Calculated properties

r2SCAN run on La2ScTiO6 (space group P2_1/c) finished: average volume per atom = 12.9 Å³/atom
PET-OMat-S (machine-learned potential) run on TiV5CrMo (space group Immm) finished: average volume per atom = 13.8 Å³/atom
r2SCAN run on Fe2Co3Ni2 (space group R3m) finished: average volume per atom = 11.0 Å³/atom
r2SCAN run on In3GaP4 (space group Pm-3m) finished: average volume per atom = 19.9 Å³/atom
r2SCAN run on Cu3Au-type VIr3 finished: average volume per atom = 13.9 Å³/atom; vs expt.: volume 13.83 Å³/atom (diffraction)
r2SCAN run on InGa5Al4P6Sb4 (space group Cm) finished: average volume per atom = 24.2 Å³/atom
PBEsol run on rhombohedral perovskite LaAlO3 finished: average volume per atom = 10.8 Å³/atom; vs expt.: volume 10.85 Å³/atom (diffraction)
r2SCAN+SOC run on ZrAu2Al (space group Fm-3m) finished: average volume per atom = 18.0 Å³/atom
r2SCAN run on MgPd7Sb2As2 (space group C2/m) finished: average volume per atom = 19.0 Å³/atom
HSE06 run on ZrIrGe (space group Pnma) finished: average volume per atom = 16.6 Å³/atom
PBEsol run on Si2GeN4 (space group P2_1/m) finished: average volume per atom = 11.1 Å³/atom
PBEsol run on VIn3Ga (space group R-3m) finished: average volume per atom = 23.0 Å³/atom
MACE-MPA-0 (machine-learned potential) run on MnFe2Pd3Ni3 (space group R32) finished: average volume per atom = 13.3 Å³/atom
r2SCAN run on Al2Se2S (space group P1) finished: average volume per atom = 24.2 Å³/atom
PET-OMat-S (machine-learned potential) run on Ta4TiTl3 (space group Cmmm) finished: average volume per atom = 19.6 Å³/atom
PET-MAD-S 1.6 (machine-learned potential) run on LaIr2SiGe (space group I212121) finished: average volume per atom = 18.1 Å³/atom
PBEsol run on K2ScInO4 (space group P2/m) finished: average volume per atom = 14.0 Å³/atom
HSE06 run on MgPt4NiPd3 (space group Fmm2) (remark: doubtful) finished: average volume per atom = 14.8 Å³/atom
PET-OMAD-S (machine-learned potential) run on HgZn4STe4 (space group Cm) finished: average volume per atom = 27.4 Å³/atom
PET-MAD-S 1.6+D3(BJ) (machine-learned potential) run on MgS (space group P4_2/mnm) finished: average volume per atom = 23.3 Å³/atom; vs expt.: MgS (Fm-3m): volume 17.61 Å³/atom (diffraction)
PBEsol run on Cs4CrSe4 (space group I-42m) finished: average volume per atom = 39.1 Å³/atom
HISS run on V12Al3Sn (space group Fm-3) finished: average volume per atom = 13.8 Å³/atom
PET-OMat-S (machine-learned potential) run on HfNb2B4 (space group Immm) finished: average volume per atom = 10.9 Å³/atom
r2SCAN run on TiAlNb2C4 (space group C2/m) finished: average volume per atom = 10.6 Å³/atom